potassium tetrabromopalladate(II) (K2PdBr4) in P4/mmm was studied in DFT-PBEsol, where its lowest optical phonon at the zone centre (negative if imaginary) equals 47.66 cm⁻¹.
delta-SnAu in P63/mmc was studied in DFT-PBE, where its density of states within about 0.2 eV of the Fermi level equals 0.340 states/eV per atom and its mean Fermi velocity equals 11.42 10⁵ m/s.
Within DFT-PBEsol, tetragonal magnesium fluoride (at 2 GPa) is found to have a change in volume of -1.961 %.
BeNi in Pm-3m was studied in MS2 (remark: doubtful: the average over energy may be far from the value at the Fermi level itself, and can even change the other way), where its density of states within about 0.4 eV of the Fermi level equals 0.363 states/eV per atom.
antifluorite potassium oxide was studied in PET-MAD-S 1.6+D3(BJ) (machine-learned potential), where its volume equals 20.9 Å³ per atom. Experiment gives K2O (Fm-3m) a volume of 22.22 Å³/atom (diffraction).
Within DFT (LDA), NaTl-type lithium aluminide (at 20 GPa) (remark: doubtful) is found to have a density of states within about 0.2 eV of the Fermi level of 0.138 states/eV per atom.
Within DFT-PBE, Hf2TiC2N in P-3m1 is found to have a formation energy of -1.26 eV per atom.
Within DFT-r2SCAN, intermetallic TiWIrCu in P4mm is found to have a resistivity times mean free path, ρλ (in the basal plane) of 11.12 10⁻¹⁶ Ω m² and a resistivity times mean free path, ρλ (along c) of 20.76 10⁻¹⁶ Ω m².
lead titanate (PbTiO3) in P4mm (+2.25% biaxial strain in the (001) plane) was studied in DFT-r2SCAN, where its calculated smallest direct gap equals 2.159 eV.
Within GFN1-xTB (tight binding), B2NP in P-4m2 (+1.5% uniaxial strain along [001]) is found to have a volume of 8.9 Å³ per atom.
zincblende zinc sulfide (at 4.5 GPa) was studied in PBE0@PBE, where its calculated smallest direct gap equals 4.414 eV. Experimentally, ZnS (sphalerite, F-43m) at ambient pressure has a band gap of 3.6 eV (at Γ).
Within rev-vdW-DF2, graphite (C) in P63/mmc (+2.4% biaxial strain in the (0001) plane) is found to have a bulk modulus of 127 GPa. In experiments on unstrained C (graphite, P63/mmc), the bulk modulus is 33 GPa (298 K).
ordered K1.75Na0.25O in P-43m was studied in DFT-PBEsol, where its hole mass (harmonic mean over directions) equals 3.986 m_e and its highest zone-centre vibration of the computed cell equals 317.4 cm⁻¹.
B1 scandium monosulfide was studied in DFT-r2SCAN, where its formation energy equals -2.15 eV per atom. Measurements on it find a formation enthalpy of -413 kJ/mol, or -2.14 eV/atom (powder, 298 K, mass-loss Knudsen effusion).
Within PET-OMat-S (machine-learned potential), cubic perovskite barium ruthenate in Pm-3m is found to have a volume of 13.3 Å³ per atom. Experimentally, BaRuO3 (R-3m) has a volume of 13.78 Å³/atom (diffraction).
Within DFT-PBEsol, CdInGaTe4 (cadmium indium gallium telluride) in I-4 is found to have a transverse speed of sound in a polycrystal of 1.676 km/s and an elastic Debye temperature of 173.6 K.
Within PBE+D3, cubic BAs in F-43m (+2.4% biaxial strain in the (001) plane) is found to have a mean electron effective mass of 0.31 electron masses.
zinc oxide (ZnO) in F-43m (-1% uniaxial strain along [001]) was studied in GW (G0W0@PBE), where its calculated smallest direct gap equals 1.792 eV. In the lab, unstrained ZnO (zinc blende, F-43m) shows a band gap of 3.27 eV.
zincblende gallium arsenide (+1.5% biaxial strain in the (001) plane) was studied in GFN1-xTB (tight binding), where its volume equals 24.4 Å³ per atom. In experiments on unstrained GaAs (F-43m), the volume is 22.59 Å³/atom (diffraction).
delafossite CuScO2 in R-3m (+3% biaxial strain in the (10-10) plane) was studied in TASK (remark: doubtful), where its hole mass (harmonic mean over directions) equals 1.036 m_e.
KSnP (potassium tin phosphide) in P63mc was studied in DFT-PBEsol (remark: without LO-TO splitting), where its highest zone-center phonon frequency equals 311 cm⁻¹.
Within DFT (LDA), wurtzite magnesium selenide (at 6 GPa) is found to have a volume of 23.0 Å³ per atom.
rocksalt calcium sulfide in Fm-3m was studied in DFT-r2SCAN, where its calculated band gap equals 2.76 eV. Experiment gives CaS (Fm-3m) a band gap of 4.41 eV.
zincblende boron phosphide in F-43m (+0.5% uniaxial strain along [111]) was studied in PET-OMAD-S (machine-learned potential), where its energy relative to the unstrained cell equals 0.293 meV/atom and its uniaxial stress, positive in tension equals 1.692 GPa.